orthorhombic Gd6PdAl3 intermetallic in Immm, No. 71 | r2SCAN meta-GGA | maximum local moment m_max 7.58 μ_B | spontaneous magnetization 2.11 T | absolute spin polarisation at the Fermi level 28 % | energy of the lowest non-ferromagnetic order relative to the ferromagnetic state 32 meV per magnetic atom
monoclinic Cr2BrCl3 in Pm, No. 6 | r2SCAN+rVV10 | maximum local moment m_max 3.41 μ_B | spontaneous magnetization 0.00 T | energy of the lowest non-ferromagnetic order relative to the ferromagnetic state -6 meV per magnetic atom
post-perovskite calcium iridate | DFT (PBE) | maximum local moment m_max 0.27 μ_B | spontaneous magnetization 0.00 T | absolute spin polarisation at the Fermi level 0.0 % | energy of the lowest non-ferromagnetic order relative to the ferromagnetic state -1 meV per magnetic atom; vs experiment: saturation moment per atom = 0.008 μB (polycrystal, 5 K, SQUID magnetometry)
orthorhombic Na2CrO3 (sodium chromium oxide) in Fddd, No. 70 | r2SCAN+U | maximum local moment m_max 1.72 μ_B | spontaneous magnetization 0.00 T | energy of the lowest non-ferromagnetic order relative to the ferromagnetic state -9 meV per magnetic atom
hexagonal Th2Os2I (thorium osmium iodide) in P63/mmc, No. 194 | r2SCAN+rVV10 | maximum local moment m_max 0.08 μ_B | spontaneous magnetization 0.02 T | absolute spin polarisation at the Fermi level 0.0 %
Co3O4 in C2/m | r2SCAN+U+rVV10 (remark: the magnetic order is undecided) | maximum local moment m_max 2.56 μ_B | spontaneous magnetization 0.00 T | absolute spin polarisation at the Fermi level 0.0 % | energy of the lowest non-ferromagnetic order relative to the ferromagnetic state -42 meV per magnetic atom; vs experiment: Co3O4 (spinel, Fd-3m): ordered moment = 3.26 μB (powder, for Co, 4.2 K, neutron diffraction)
zinc-blende cobalt(II) oxide | DFT (PBE) | maximum local moment m_max 2.00 μ_B | spontaneous magnetization 0.00 T | energy of the lowest non-ferromagnetic order relative to the ferromagnetic state -130 meV per magnetic atom; vs experiment: CoO (rock salt, Fm-3m): ordered moment = 3.7 μB (for Co)
cubic HfZrCo4 intermetallic in F-43m, No. 216 | r2SCAN meta-GGA | maximum local moment m_max 1.36 μ_B | spontaneous magnetization 0.57 T | absolute spin polarisation at the Fermi level 21 % | energy of the lowest non-ferromagnetic order relative to the ferromagnetic state 56 meV per magnetic atom
triclinic FeMo2O12S2 in P-1, No. 2 | r2SCAN meta-GGA | maximum local moment m_max 3.83 μ_B | spontaneous magnetization 0.09 T
tetragonal CrFeCl2F4 in P42nm, No. 102 | r2SCAN+U | maximum local moment m_max 4.01 μ_B | spontaneous magnetization 0.20 T | energy of the lowest non-ferromagnetic order relative to the ferromagnetic state -22.6 meV per magnetic atom
UCoIr5Zn in P4/mmm | DFT (PBE) | maximum local moment m_max 2.04 μ_B | spontaneous magnetization 0.00 T | absolute spin polarisation at the Fermi level 0.0 % | energy of the lowest non-ferromagnetic order relative to the ferromagnetic state -24 meV per magnetic atom
tetragonal Co2PtS3 (cobalt platinum sulfide) in P-4m2, No. 115 | r2SCAN+rVV10 | maximum local moment m_max 2.09 μ_B | energy of the lowest non-ferromagnetic order relative to the ferromagnetic state -190 meV per magnetic atom
hexagonal Sc2Fe3Si (scandium iron silicide) in P63/mmc, No. 194 | r2SCAN meta-GGA | maximum local moment m_max 2.37 μ_B | spontaneous magnetization 0.00 T | absolute spin polarisation at the Fermi level 0.0 % | energy of the lowest non-ferromagnetic order relative to the ferromagnetic state -53 meV per magnetic atom
Co2GaAl in P4/mmm | r2SCAN meta-GGA | maximum local moment m_max 0.64 μ_B | spontaneous magnetization 0.00 T | absolute spin polarisation at the Fermi level 0.0 % | energy of the lowest non-ferromagnetic order relative to the ferromagnetic state -34 meV per magnetic atom
Fe5Br2Cl10 in P2/m | r2SCAN+U+rVV10 (remark: the magnetic order is undecided) | maximum local moment m_max 4.05 μ_B | spontaneous magnetization 0.65 T | energy of the lowest non-ferromagnetic order relative to the ferromagnetic state 11 meV per magnetic atom
tetragonal Sc4Hf3Os5 intermetallic in P4/mmm, No. 123 | r2SCAN meta-GGA | maximum local moment m_max 0.13 μ_B | spontaneous magnetization 0.06 T | absolute spin polarisation at the Fermi level 49 % | energy of the lowest non-ferromagnetic order relative to the ferromagnetic state 22 meV per magnetic atom